Computed values

- Co3PdSi4 [R3], at 16 GPa: GFN1-xTB (tight binding) average volume per atom 11.4 Å³ per atom
- AgCuSn [I4mm]: GGA-PBEsol average volume per atom 17.2 Å³ per atom
- CrNaSe2 [R-3m, No. 166]: DFT-LDA average volume per atom 19.6 Å³ per atom; vs observed: volume = 20.50 Å³/atom (300 K, diffraction)
- CuPt-ordered InP0.5As0.5 [R3m, No. 160], -1% uniaxial strain parallel to [0001]: PET-MAD-S 1.6+D3(BJ) (machine-learned potential) average volume per atom 26.5 Å³ per atom
- AlO2Rb [Fd-3m, No. 227]: GGA-PBEsol average volume per atom 16.3 Å³ per atom; vs observed: volume = 15.47 Å³/atom (diffraction)
- BInN2 [Pmn21, No. 31]: DFT-LDA average volume per atom 9.7 Å³ per atom
- ordered Ga0.5Al0.5P [F-43m, No. 216]: PET-OMAD-S (machine-learned potential) average volume per atom 20.3 Å³ per atom
- ordered Ga0.75Al0.25P [Cm, No. 8], +2% (010) biaxial strain: GGA-PBEsol average volume per atom 20.8 Å³ per atom
- Hg2Li [P6/mmm, No. 191]: SevenNet-0 (machine-learned potential) average volume per atom 23.0 Å³ per atom
- Sn2CGe [P3m1], +1% uniaxial strain along [0001]: GGA-PBE average volume per atom 22.8 Å³ per atom
- GePbSn4Te6 [C2/m, No. 12]: DFT-LDA average volume per atom 29.9 Å³ per atom
- TiZr2VN4 [P4mm]: MACE-MPA-0 (machine-learned potential) average volume per atom 11.0 Å³ per atom
- CoLi6MnN4 [I222, No. 23], +0.75% (001) biaxial strain: GGA-PBEsol (remark: doubtful) average volume per atom 8.7 Å³ per atom
- CaO8Sc2Si2 [P-3c1, No. 165], -0.8% (0001) biaxial strain: PET-OMat-S (machine-learned potential) average volume per atom 14.8 Å³ per atom
- Al3P2As [P3m1]: GGA-PBEsol average volume per atom 21.3 Å³ per atom
- AgCuNiSn [R3m], at 5 GPa: r²SCAN average volume per atom 14.6 Å³ per atom
- ordered In0.5Al0.5Sb [P3m1, No. 156]: GGA-PBEsol average volume per atom 31.8 Å³ per atom
- Tl2As2HfS6 [P-3]: PW91 average volume per atom 26.5 Å³ per atom
- KO6ScSn2 [P4/mmm, No. 123]: MACE-MPA-0 (machine-learned potential) average volume per atom 13.1 Å³ per atom
- cubic PbTiO3 [Pm-3m]: TPSS average volume per atom 12.2 Å³ per atom; vs observed: PbTiO3 (P4mm): volume = 12.63 Å³/atom (diffraction)
- ordered Ga0.5In0.5Sb [Ima2, No. 46]: PBE+D3 average volume per atom 32.9 Å³ per atom
- HLiO6P2 [R32, No. 155]: GGA-PBEsol average volume per atom 6.7 Å³ per atom
- Co2Fe2Ni3Pd [Pmm2, No. 25], +1% (001) biaxial strain: MACE-MPA-0 (machine-learned potential) average volume per atom 12.0 Å³ per atom
- AlGa2P3 [Cm, No. 8], Cm ordering, 44% unlike pairs: DFT-LDA average volume per atom 19.8 Å³ per atom